{"compound": "CaAu2", "space_group": "I4/mmm, no. 139", "method": "DFT-r2SCAN", "calculated bandgap [eV]": 0.00}
{"compound": "SeIBr", "space_group": "Cm", "method": "r2SCAN+rVV10", "V/N [Å3/atom]": 32.2}
{"compound": "Y2PtAg", "space_group": "Fm-3m, no. 225", "system": "wavelength: 633, thickness: 10", "method": "PBEsol, for the best-conducting or the mean polarisation", "ħω_p of the lowest plasmon (most conductive polarisation or polarisation average) [eV]": 11.06}
{"compound": "Mg3Hg2Cd", "space_group": "Pmma", "method": "DFT-r2SCAN", "total magnetic moment per atom [μB per atom]": 0.00}
{"compound": "orthorhombic CZSiS", "system": "temperature: 300, bands: hse06, carriers: holes, doping: 19", "method": "phonons at Γ and the response to a field (r2SCAN)", "zero-frequency dielectric constant ε(0) given to AMSET": 8.8, "effective polar phonon energy [meV]": 37}
{"compound": "LuCoP", "space_group": "P-6m2, no. 187", "method": "DFT-PBE", "total magnetic moment per atom [μB per atom]": 0.00}
{"compound": "SrCu5P3", "space_group": "Cmcm, no. 63", "method": "a learned potential, at 300 K with vibrations, on a structure that the potential relaxed and DFT didn't", "volume at 300 K from a machine-learned potential including vibrational effects [Å3/atom]": 15.34}
{"compound": "AgScS2", "space_group": "C2221, no. 20", "method": "r2SCAN+rVV10", "V/N [Å3/atom]": 19.6}
{"compound": "perovskite-type CeRh3B", "method": "DFT-r2SCAN", "remark": "the magnetic order is undecided", "site magnetic moment (max.) [Bohr magnetons]": 0.30, "net magnetization [T]": 0.03, "abs(P(EF)) [%]": 87, "energy advantage of parallel spin alignment over the best alternative arrangement [meV per magnetic atom]": 3}
{"compound": "NaSnTe", "space_group": "P-3m1", "method": "HSE06 with spin-orbit coupling", "HSE06+SOC band gap [eV]": 0.25, "topological gap (HSE06) [eV]": 0.25}
{"compound": "RaPbO3", "space_group": "Pm-3m", "method": "r2SCAN+rVV10", "V/N [Å3/atom]": 16.1}
{"compound": "Hg2NI", "space_group": "Fd-3m", "method": "r2SCAN+rVV10", "ΔHf [eV per atom]": 0.23}
{"compound": "KVBr6", "space_group": "I-4, no. 82", "method": "r2SCAN, of the electrons alone, at long wavelengths", "optical anisotropy Δn": 0.510, "refractive index (RI)": 2.900}
{"compound": "Mg6IrAl2", "space_group": "P-62m, no. 189", "method": "DFT-r2SCAN", "crystallographic density Dx [g/cm³]": 3.79, "energy above the convex hull of competing phases [meV per atom]": 164, "cohesive energy Ec [eV per atom]": 2.87, "density of states at the Fermi energy [per eV per atom]": 0.30}
{"compound": "CuZn2AlS4", "space_group": "I-42m, no. 121", "system": "temperature: 300, bands: hse06, carriers: holes, doping: 19", "method": "AMSET (r2SCAN's bands fitted to HSE06's, with spin-orbit coupling)", "p-type Seebeck coefficient S (10¹⁹ cm⁻³, 300 K, AMSET) [μV K⁻¹]": 344, "peak thermoelectric power factor (PF) for holes calculated with AMSET at 300 K [μW/(cm K²)]": 15.0, "maximum p-type thermoelectric figure of merit at 300 K (assumed κL)": 0.26}
{"compound": "mercury(II) iodide (HgI2)", "space_group": "Cmc21, no. 36", "method": "HSE06+D3", "V/N [Å3/atom]": 37.4, "experiment": "volume 40.75 Å³/atom (diffraction)"}
{"compound": "LiMoRh6", "space_group": "P-6m2, no. 187", "method": "DFT-r2SCAN", "ΔHf [eV per atom]": -0.17}
{"compound": "BaCaSn", "space_group": "P4/nmm, no. 129", "method": "r2SCAN+rVV10", "total magnetic moment per atom [μB per atom]": 0.00}
{"compound": "PdPt2In2Sn", "space_group": "Cmmm, no. 65", "method": "r2SCAN+rVV10", "V/N [Å3/atom]": 20.3}
{"compound": "NbSiAs", "space_group": "P4/nmm, no. 129", "method": "rev-vdW-DF2", "total magnetic moment per atom [μB per atom]": 0.00}
{"compound": "AuSb3", "space_group": "Im-3m, no. 229", "method": "r2SCAN+rVV10", "ΔHf [eV per atom]": 0.06}
{"compound": "Cd2AuAlTe4", "space_group": "I-42m, no. 121", "method": "r2SCAN+rVV10", "electron effective mass [m₀]": 0.09}
{"compound": "Cs3BiO4", "space_group": "Pmmn, no. 59", "method": "r2SCAN+rVV10", "total magnetic moment per atom [μB per atom]": 0.00}
{"compound": "metaarsenious acid (HAsO2)", "space_group": "Pca21, no. 29", "method": "r2SCAN+D4", "ΔHf [eV per atom]": -1.18}
{"compound": "BaGaGeH", "space_group": "P3m1", "method": "DFT-r2SCAN", "calculated bandgap [eV]": 0.57}
{"compound": "SrBeSi", "space_group": "P-6m2", "method": "phonons alone in r2SCAN, at 300 K", "r2SCAN electron mean free path at 300 K [nm]": 7.5}
{"compound": "KCuTiTe3", "space_group": "C2221, no. 20", "method": "DFT-HSE06", "calculated bandgap [eV]": 1.36}
{"compound": "GeMoO4", "space_group": "I41/a, no. 88", "method": "DFT-r2SCAN", "electron effective mass [m₀]": 0.96}
{"compound": "NaSnN", "space_group": "P63mc, no. 186", "method": "an optimally tuned hybrid with spin-orbit coupling", "calculated bandgap [eV]": 1.77}
{"compound": "PdPtCd2", "space_group": "P4/mmm, no. 123", "method": "DFT-r2SCAN", "ΔHf [eV per atom]": -0.43}
{"compound": "YNi2Ge2", "space_group": "I4/mmm, no. 139", "method": "DFT-PBEsol", "room-temperature resistivity [μΩ cm]": 22.1}
{"compound": "LiB6C", "space_group": "Amm2", "system": "gap: G0W0, wavelength: 1550, thickness: 500", "method": "DFT-r2SCAN", "calculated Kane parameter Ep for the transition across the lowest direct bandgap [eV]": 0.00}